First-principles data

According to a search for surface states (r²SCAN), CaBiO3 (P21/c) (remark: may differ on a face or cut of like energy; the crystal distorts in a learned potential) has a calculated in-gap extent of unoccupied surface states below the bulk CBM of 0.00 eV, a calculated extent of occupied surface states into the band gap of 0.00 eV and a calculated energy range of the band gap covered by surface states of 0.00 eV.

At the r2SCAN level, InGaTe3 (Cc) shows a high-frequency dielectric constant ε∞ (r2SCAN) of 9.61.

At the r2SCAN level, the (11-23) surface of Ti3ON (R3c) shows a surface energy of 1.96 J/m^2.

According to the study of doping limits (r²SCAN, against HSE06's band edges), CuHg2InS4 (Pmn21) has an n-type dopability limit below the conduction-band minimum (CBM) of -0.23 eV and a lowest Fermi level attainable by p-type doping, referenced to the VBM of 0.44 eV.

At the the study of a defect (r²SCAN, against HSE06's band edges, with one trapped carrier's self-interaction removed) level, interstitial Ca in Mg2GeO4 (Fd-3m) shows an E_form (mid-gap Fermi level, growth conditions favoring the defect) of 5.51 eV and an interstitial formation energy at mid-gap (elemental reference) of 1.78 eV.

At the r2SCAN level, MnFe7 (I4/mmm) shows an incompressibility of 157 GPa.

At the r2SCAN level, the (111) surface of In4SiS4 (Pa-3) shows a workfunction of 5.45 eV.

According to r2SCAN, the (001) surface of Hf3Zr6N (Cmc21) has a surface energy of 1.97 J/m^2.

At the r2SCAN level, a dilute Mo solute in Ta11MoSi24 (C2) shows an impurity solution enthalpy of -1.15 eV, a dopant solution energy at the solubility limit of 0.26 eV, a solute misfit volume ΔV of -3.1 Å3 and a dopant–vacancy binding energy of 0.18 eV.

According to QSGW with the vertex, wolframite indium orthotantalate (P2/c) has an Eg (QSGW with vertex corrections) of 6.53 eV and a vertex-corrected QSGW direct band gap of 6.72 eV.

According to r²SCAN+rVV10, the (102) surface of Ba3B2N4 (P212121) has a surface energy of 0.74 J/m^2.

At the r²SCAN+U level, a neutral oxygen vacancy in ZnCoSi2O6 (C2/c) (O-rich conditions) shows a formation energy of 5.47 eV.

According to r2SCAN, CuNiPdO4 (P4122) has a mass density of 6.63 g cm⁻³, a ΔE vs. competing phases of 22 meV per atom, a cohesive energy of 4.22 eV per atom and a density of states at the Fermi level of 0.48 per eV per atom.

According to r2SCAN, NiIr7 (Fm-3m) has a G-modulus of 209 GPa and an elastic modulus of 524 GPa.

At the r2SCAN level, Ti2SnO6 (P-31m) shows a volume of 10.8 Å³/atom.

At the HSE06 level, Ca7MgV8O16 (C2/m) (window: 50 270) shows a HSE06 frequency of the strongest IR mode between 50 and 270 cm⁻¹ of 217 cm^-1, a HSE06 infrared intensity of the strongest line in the 50–270 cm⁻¹ range of 253 km/mol per formula unit, a ΣI_IR/V (50–270 cm⁻¹, HSE06) of 2.32 km/mol per Å³, an integrated intensity of the most intense infrared peak in the 50–270 cm⁻¹ range as a percentage of the full-spectrum total (HSE06) of 1 % and a highest Γ-point phonon frequency without LO–TO splitting (HSE06) of 548 cm^-1.

At the the study of a defect in HSE06 (with r²SCAN's lattice and size correction) level, Nb on Sn's site in Be2Sn2AsP3 (C2) shows a HSE06 defect acceptor level above the VBM of 0.85 eV, a deepest defect transition level measured from the nearer of the VBM and CBM (HSE06) of 0.63 eV and an EC − ED for Nb (HSE06) of 1.27 eV.

According to PBEsol, SrPt3Cu2 (P6/mmm) (face: (0 0 1)) has a ⟨γ⟩_Wulff of 1.64 J/m^2, a proportion of the equilibrium particle surface occupied by the dominant facet type of 24 %, a particle flatness (Wulff model) of 1, an elongation of the equilibrium morphology of 1.1, a Wulff shape sphericity Ψ of 0.98 and an energy of formation of a 5 nm nanocrystal of -0.278 eV per atom.

At the r²SCAN+rVV10 level, HgGeSe (P21/m) shows a mass density of 8.02 g cm⁻³, a ΔE vs. competing phases of 70 meV per atom, a cohesive energy of 2.60 eV per atom and a density of states at the Fermi level of 0.09 per eV per atom.

At the the study of adsorption in BEEF-vdW (on RPBE's structures) level, the (101) surface of Pt3Ge (I4/mcm) shows a BEEF-vdW ensemble spread in ΔE_ads(CO) of 0.18 eV.

According to r2SCAN, AgSn11O24 (P2/m) has a volume of 12.1 Å³/atom.

At the r²SCAN+rVV10 level, Ba2ZnS3 (Pnma) shows a volume of 26.4 Å³/atom. When it is measured, the volume is 26.74 Å³/atom (diffraction).

At the r2SCAN level, the (0001) surface of Ti2CH (R-3m) shows a surface energy of 1.35 J/m^2.

At the r²SCAN+U level, ScVO4 (P2/c) shows a volume of 10.2 Å³/atom. Experiment gives ScVO4 (I41/amd) a volume of 11.79 Å³/atom (296 K, diffraction).

At the r2SCAN level, the (001) surface of Nd2Ni2Rh (Cmce) (slab: large) shows an adsorption energy E_ads of H at the r2SCAN level of -0.935 eV.

According to the study of a defect (r²SCAN, against HSE06's band edges), tin at the bismuth position in Bi2O2(SO4) (C2/c) has an E_form (mid-gap Fermi level, growth conditions favoring the defect) of 1.15 eV.

At the r²SCAN+rVV10 level, In12Al4O24F (R-3) (no spin) shows an enthalpy of formation of -2.18 eV per atom.

At the r²SCAN+rVV10, averaged at 300 K level, Al(SO4)F (P-1) shows an average hole effective mass of 5.39 m_e.

At the r2SCAN level, the (021) surface of Ca2Ni3Si5 (Ibam) (spin polarization neglected) shows a surface energy of 1.32 J/m^2.

At the r2SCAN level, the (01-1) surface of Na7Sr8Mn8AgH48 (Cm) (remark: may be polar) shows a surface energy of 0.41 J/m^2.

At the r2SCAN level, Y5ZrNbO12 (P1) shows an enthalpy of formation of -3.74 eV per atom.

According to r2SCAN, the (100) surface of EuGd2BeO5 (P21/c) has a surface energy of 1.12 J/m^2.